Li₅Ni₁₃O₁₈ [C2/m]
functional: r2SCAN+U
average volume per atom: 8.8 Å³ per atom

PrFeO3 [I4/mmm]
functional: DFT-r2SCAN
average volume per atom: 11.9 Å³ per atom
observed: PrFeO3 (Pnma): volume 11.90 Å³/atom (diffraction)

Ni₅ZnB₄ [C2/m]
functional: DFT-PBE
average volume per atom: 8.9 Å³ per atom

TiNb3 [Fm-3m]
functional: DFT-r2SCAN
average volume per atom: 17.8 Å³ per atom